Computed values

We ran PET-OMat-S (machine-learned potential) on RuNiAl2 (Fm-3m) and found that its Voigt–Reuss–Hill shear modulus is 83.99 GPa, its E_VRH is 217.9 GPa, its second-order elastic constant C11 is 251.1 GPa, its second-order elastic constant C12 is 143.1 GPa, its second-order elastic constant C44 is 113.0 GPa and its isotropic Poisson ratio (VRH) is 0.297.
We ran PET-OMAD-S (machine-learned potential) on Mg8SnGe3 (Pm-3m) and found that its volume per atom is 22.4 Å³ per atom.
We ran LDA on ScAlCO (R-3m) (remark: doubtful: it includes the strain energy of another functional's geometry) and found that its E_f is -1.91 eV atom⁻¹.
When Ta5Pd2 (I4/mmm) (biaxial ε∥ = +0.8%, (001) plane) is calculated with MACE-MPA-0 (machine-learned potential), the min. optical phonon freq. at Γ (imag. as negative) is 59.74 cm⁻¹.
We ran HISS on PtRhCu10 (C2/m) and found that its N(E) within ~0.4 eV of EF is 0.243 states/eV per atom.
When Ba3NiO4 (I4/mmm) is calculated with GW (G0W0@r2SCAN), the calculated E_gap is 2.49 eV.
When TaFe2Al (Fm-3m) (using the VFe2Al cell parameters) is calculated with LDA, the highest spin magnetic moment among all atomic sites is 0.000 Bohr magnetons.
We ran RS-DDH on BaSrScNbO6 (Cm) (+1% biaxial strain in the (001) plane, other dimensions held) and found that its calculated Eg (direct) is 4.787 eV.
We ran DD-RSH-CAM on β-cristobalite-type GeO2 (I-42d) (+2% biaxial strain in the (001) plane) and found that its calculated E_gap is 8.43 eV. Measurements on unstrained GeO2 (rutile, P42/mnm) find an optical gap of 5.35 eV (direct-allowed transition).
When PtS (P42/mmc) is calculated with PBEsol, the volume per atom is 18.3 Å³ per atom. In experiments on PtS (P42/mmc), the volume is 18.36 Å³/atom (diffraction).
We ran r2SCAN+D3(BJ) on Ag2Au2Br3Cl5 (P1) and found that its avg. NN distance (Br) is 2.450 Å.
We ran HSE06 on HfMo5 (P4/mmm) and found that its volume per atom is 16.3 Å³ per atom.